[HSE06] beta-tellurium(VI) oxide: theoretical direct gap Eg^dir = 3.01 eV, theoretical Eg^SOC = 3.02 eV, volumetric mass density = 6.32 g/cm³, energy above the convex hull of competing phases = -15 meV atom⁻¹ [lab value: band gap = 3.1 eV (reanalysis of a published diffuse reflectance spectrum), density = 5.08 g/cm³ (288 to 298 K)]
[HSE06] Be3SeS2 in No. 26: theoretical direct gap Eg^dir = 4.05 eV, theoretical Eg^SOC = 3.78 eV, volumetric mass density = 3.10 g/cm³, energy above the convex hull of competing phases = 23 meV atom⁻¹
[HSEsol] AlSrLiN2 in No. 10: theoretical direct gap Eg^dir = 2.64 eV, theoretical Eg^SOC = 2.11 eV, volumetric mass density = 4.04 g/cm³, energy above the convex hull of competing phases = 97 meV atom⁻¹
[HSE06] Zn2GaPN4 in Pc: theoretical direct gap Eg^dir = 4.31 eV
[HSE06] SrLiP in No. 194: theoretical direct gap Eg^dir = 2.16 eV, theoretical Eg^SOC = 2.05 eV, volumetric mass density = 3.15 g/cm³, energy above the convex hull of competing phases = -65 meV atom⁻¹
[HSE06] Sr4LiB3N6 in No. 229: theoretical direct gap Eg^dir = 4.17 eV, volumetric mass density = 3.82 g/cm³, energy above the convex hull of competing phases = -35 meV atom⁻¹ [lab value: density = 3.797 g/cm³ (cubic, X-ray density)]
[HSE06] CoSiTe in No. 14: theoretical direct gap Eg^dir = 1.29 eV
[HSE06] Al3ScC3 in No. 160: theoretical direct gap Eg^dir = 2.40 eV
[HSEsol] quartz-type gallium(III) phosphate: theoretical direct gap Eg^dir = 6.86 eV, volumetric mass density = 3.55 g/cm³, energy above the convex hull of competing phases = -64 meV atom⁻¹ [lab value: band gap = 7.1 eV, density = 3.57 g/cm³]
[HSE06] tin(IV) oxide (SnO2) in No. 14: theoretical direct gap Eg^dir = 3.20 eV, volumetric mass density = 7.03 g/cm³, energy above the convex hull of competing phases = 17 meV atom⁻¹ [lab value: SnO2 (phase not stated): density = 6950 kg/m³ (tetragonal); SnO2 (rutile, P42/mnm): band gap = 3.7 eV]
[r2SCAN+rVV10] TlGa2(BO3)3 in C2/c: theoretical direct gap Eg^dir = 3.28 eV
[HSE06] PbGaF7 in P21: theoretical direct gap Eg^dir = 3.51 eV
[HSE06] HfHgCuNaO4 in No. 57: theoretical direct gap Eg^dir = 3.25 eV, volumetric mass density = 7.26 g/cm³, energy above the convex hull of competing phases = 43 meV atom⁻¹
[r2SCAN] ScMg2AgS4 in No. 65: theoretical direct gap Eg^dir = 1.98 eV
[HSE06] Na2CaAl2SiO12P2 in No. 9: theoretical direct gap Eg^dir = 6.77 eV
[r2SCAN] zinc-blende Ge0.5Si0.5: theoretical direct gap Eg^dir = 2.14 eV
[HSE06] MgBi2O4 in No. 135: theoretical direct gap Eg^dir = 3.49 eV, volumetric mass density = 7.39 g/cm³, energy above the convex hull of competing phases = 7 meV atom⁻¹
[HSE06] Hf4Au3Na5O12 in No. 189: theoretical direct gap Eg^dir = 3.20 eV, theoretical Eg^SOC = 3.05 eV
[HSE06] InGa4Sb5 in Imm2: theoretical direct gap Eg^dir = 0.53 eV, theoretical Eg^SOC = 0.31 eV, volumetric mass density = 5.53 g/cm³, energy above the convex hull of competing phases = 8 meV atom⁻¹
[r2SCAN] KBiO3 in R-3c: theoretical direct gap Eg^dir = 0.21 eV
[HSE06+D3] MgLi3Cs4SbTe3 in No. 129: theoretical direct gap Eg^dir = 1.43 eV, theoretical Eg^SOC = 1.20 eV, volumetric mass density = 4.62 g/cm³, energy above the convex hull of competing phases = 0 meV atom⁻¹
[HSE06] YTeBr in No. 62: theoretical direct gap Eg^dir = 2.87 eV
[HSE06] HgAg2SiSeS3 in No. 8: theoretical direct gap Eg^dir = 1.52 eV, theoretical Eg^SOC = 1.33 eV
[optB86b-vdW] Bi2Te3 in P-3c1: theoretical direct gap Eg^dir = 0.61 eV [lab value: Bi2Te3 (R-3m): smallest direct gap = 0.18 eV]
[HSE06] palladium(IV) oxide (PdO2) in No. 58: theoretical direct gap Eg^dir = 2.25 eV
[HSE06] Zn5SCl4 in No. 88: theoretical direct gap Eg^dir = 3.14 eV
[HSE06] TiCuRbO3 in No. 63: theoretical direct gap Eg^dir = 3.05 eV, theoretical Eg^SOC = 2.79 eV
[HSE06] Cd6GeTe8 in No. 44: theoretical direct gap Eg^dir = 0.22 eV
[HSE06] LiNa3Si3B9 in No. 166: theoretical direct gap Eg^dir = 2.03 eV
[HSE06+D3] Ca2InOHS3 in No. 166: theoretical direct gap Eg^dir = 3.21 eV, theoretical Eg^SOC = 3.05 eV, volumetric mass density = 3.50 g/cm³, energy above the convex hull of competing phases = 45 meV atom⁻¹
[HSE06] BiGdO3 in No. 40: theoretical direct gap Eg^dir = 2.74 eV [lab value: BiGdO3 (fluorite-type cubic, Fm-3m): band gap = 2.25 eV (powder, UV-Vis diffuse reflectance)]
[HSE06] rock-salt gallium mononitride in No. 225: theoretical direct gap Eg^dir = 4.14 eV, theoretical Eg^SOC = 1.90 eV [lab value: GaN (P63mc): band gap = 3.39 eV (bulk); GaN (phase not stated): band gap = 3.5 eV (direct, at low temperature)]